DFT results

| crystal | symmetry | system | measured | theory | remark | maximum zone-center phonon frequency (no LO-TO splitting) [cm-1] |
|---|---|---|---|---|---|---|
| zinc-blende SrO | - | - | SrO (Fm-3m): highest zone-centre phonon 224 cm⁻¹ | rigid-ion Morse (force field) | without LO-TO splitting | 318 |
| cubic HfRuRhIn | F-43m, No. 216 | - | - | HSE | without LO-TO splitting | 207 |
| tetragonal Si5GeSn4 | I-4m2, No. 119 | - | - | r²SCAN | without LO-TO splitting | 368 |
| rhombohedral Sc2SbTe | R-3m, No. 166 | lattice parameters set to Sc2SbSe values | - | HSE | without LO-TO splitting | 267 |
| Ag4Au2TaNbS8 | P-4m2 | -3% biaxial strain in the (001) plane, other dimensions held | - | HSE | without LO-TO splitting | 403 |
| cubic MgZrIrIn | F-43m, No. 216 | - | - | CAM-B3LYP | without LO-TO splitting | 292 |
| monoclinic CdSbP | C2, No. 5 | +0.5% uniaxial strain parallel to [100] | - | MACE-MPA-0 (machine-learned potential) | without LO-TO splitting | 352 |
| cubic Cu3Sn | Pm-3m, No. 221 | - | - | r²SCAN | without LO-TO splitting | 203 |
| cubic TaIrSi | F-43m, No. 216 | - | - | r²SCAN | without LO-TO splitting | 286 |
| rhombohedral KZn2BO3Cl2 | R32, No. 155 | biaxial ε_∥ = +1.5%, (0001) plane | - | HSE | without LO-TO splitting | 1258 |
| tetragonal Tl2YbCl4 | I4/mmm, No. 139 | - | - | GGA-PBEsol | without LO-TO splitting | 264 |
| orthorhombic InAlB2P4 | Pmm2, No. 25 | at 10 gigapascals | - | r²SCAN | without LO-TO splitting | 706 |
| Cu2Sn2AsBiSb2 | C2 | - | - | r²SCAN | without LO-TO splitting | 252 |
| orthorhombic ScGaAl2N4 | Cmmm, No. 65 | -0.75% uniaxial strain parallel to [100] | - | GGA-PBEsol | without LO-TO splitting | 737 |
| AgCuAl2Se4 | I-42m | - | - | vdW-DF-cx | without LO-TO splitting | 385 |
| orthorhombic InNbO4 | Pnc2, No. 30 | - | InNbO4 (P2/c): highest zone-centre phonon 817 cm⁻¹ (powder, Raman spectroscopy) | GGA-PBEsol | without LO-TO splitting | 819 |
| tetragonal MoPt2Al | P4/mmm, No. 123 | - | - | r²SCAN | without LO-TO splitting | 334 |
| rhombohedral WIr3O8 | R-3, No. 148 | - | - | GGA-PBEsol | without LO-TO splitting | 708 |
| monoclinic ZrTiTe4 | C2/m, No. 12 | - | - | DFT-LDA | without LO-TO splitting | 253 |
| trigonal BaPBiO6 | P312, No. 149 | lattice parameters set to BaVBiO6 values | - | r²SCAN+D3(BJ)-ATM | without LO-TO splitting | 690 |
| hexagonal Te2Se | P63mc, No. 186 | ε = +3% along [1-100], all other strain components zero | - | DFT-LDA | without LO-TO splitting | 189 |
| monoclinic Si4GeSn3 | Cm, No. 8 | -3% uniaxial strain parallel to [100] | - | GGA-PBEsol | without LO-TO splitting | 424 |
| FeAlGe | P4/nmm | +4.5% shear strain between [110] and [001] | - | GGA-PBEsol | without LO-TO splitting | 358 |
| trigonal InGaPAs | P3m1, No. 156 | +1.6% (10-10) biaxial strain, out-of-plane dimension fixed | - | GGA-PBEsol | without LO-TO splitting | 338 |
| AgLaCu | P4/nmm | - | - | GGA-PBEsol | without LO-TO splitting | 151 |
| MgYPt2 | Fm-3m | - | - | DFT-LDA | without LO-TO splitting | 250 |
| orthorhombic Ca2Cu2Sn | Cmmm, No. 65 | - | - | r²SCAN | doubtful: it relaxed to a cell whose proportions differ from the given one's by over 8%; without LO-TO splitting | 202 |
| 2H-Au | - | - | - | GGA-PBEsol | without LO-TO splitting | 145 |
| rhombohedral InGaAl2N4 | R-3m, No. 166 | -1% uniaxial strain parallel to [0001] | - | GGA-PBEsol | without LO-TO splitting | 724 |
| Sc2GaAlN4 | P4mm | - | - | HSE | without LO-TO splitting | 791 |
| rhombohedral Be2Zn2Se3Te | R3m, No. 160 | - | - | GGA-PBEsol | without LO-TO splitting | 541 |
| tetragonal TaW7 | P4/mmm, No. 123 | - | - | HSE | without LO-TO splitting | 225 |